Simulation summary

Formula; Space group; System; Method; Remark; Ionisation energy [eV]; measured
rhombohedral Mo2Nb2TlRbO12; No. 160; (11-20) surface plane; r²SCAN; -; 5.53; -
triclinic ZrMg4N4; No. 2; (10-1) surface plane; r²SCAN; -; 4.18; -
TbY3O6; Ia-3; (111) surface; r²SCAN; 4f levels left out; 5.65; -
monoclinic BiBeCs4As; No. 11; (001) surface plane; r2SCAN+rVV10; -; 2.09; -
triclinic CuLu3O6; No. 2; (1-10) surface plane; r2SCAN+U; -; 6.26; -
monoclinic AgLaSe2; No. 14; (102) surface plane; r²SCAN; -; 4.73; -
orthorhombic Ac4La2O6Te3; No. 69; (133) surface plane; r2SCAN+rVV10; -; 3.62; -
w-BN; P63mc; (10-10) surface; r²SCAN; -; 6.64; -
tetragonal La2BaSe2F4; No. 139; (001) surface plane; r²SCAN; -; 5.50; -
cubic K2CsSb; -; (111) surface plane; r2SCAN+rVV10; -; 1.96; K2CsSb (Fm-3m): ionisation energy = 1.93 eV (film, photoemission spectral response)
tetragonal zircon VBiO4; No. 141; (100) surface plane; r2SCAN+rVV10; -; 7.63; -
trigonal Sc2Mn6S9; No. 162; (2-1-12) surface plane; r²SCAN; -; 5.24; -
NiPd3O8; P-3m1; (0001) surface, no spin; r²SCAN; -; 7.97; -
orthorhombic Hg2GeSe4; No. 70; (101) surface plane; r2SCAN+rVV10; -; 5.61; -
rhombohedral ScY3O6; No. 148; (21-34) surface plane; r²SCAN; -; 4.79; -
Cs2LiBiO3; P213; (110) surface; r²SCAN; -; 3.90; -
orthorhombic Ra2GeO4; No. 62; (001) surface plane; r²SCAN; -; 3.97; -
orthorhombic Zn2AsI; No. 33; (110) surface plane; r2SCAN+rVV10; -; 5.57; -
orthorhombic Bi2AlCs3; No. 61; (100) surface plane; r2SCAN+rVV10; -; 1.88; -
orthorhombic TaCsB2O6; No. 31; (010) surface plane; r2SCAN+rVV10; -; 6.15; -
monoclinic Ga4Cu2Te7; No. 5; (001) surface plane; r2SCAN+rVV10; -; 5.04; -
CsRb2GaOS2; P21/c; (11-1) surface; r²SCAN; -; 3.61; -
perovskite TiCdO3; No. 62; (120) surface plane; r²SCAN; -; 7.24; -
orthorhombic AuKH3; No. 65; (111) surface plane; r2SCAN+rVV10; -; 4.03; -
orthorhombic GaCd2SbS2; No. 36; (130) surface plane; r2SCAN+rVV10; -; 5.47; -
tetragonal TiHgCu2Se4; No. 111; (100) surface plane; r²SCAN; -; 5.01; -
trigonal SnGe2O6; No. 162; (10-11) surface plane; r²SCAN; -; 7.69; -
triclinic FeVO4; P-1; (01-1) surface; r2SCAN+U; -; 7.28; -
LuBiTe3; Fddd; (111) surface; r²SCAN; -; 5.58; -
rhombohedral BaTeO3; No. 160; (11-20) surface plane; r²SCAN; -; 4.01; -
rhombohedral CuLuO2; No. 166; (01-12) surface plane; r²SCAN; -; 4.70; -
trigonal ZnGe2F6; No. 147; (0001) surface plane; r²SCAN; -; 6.48; -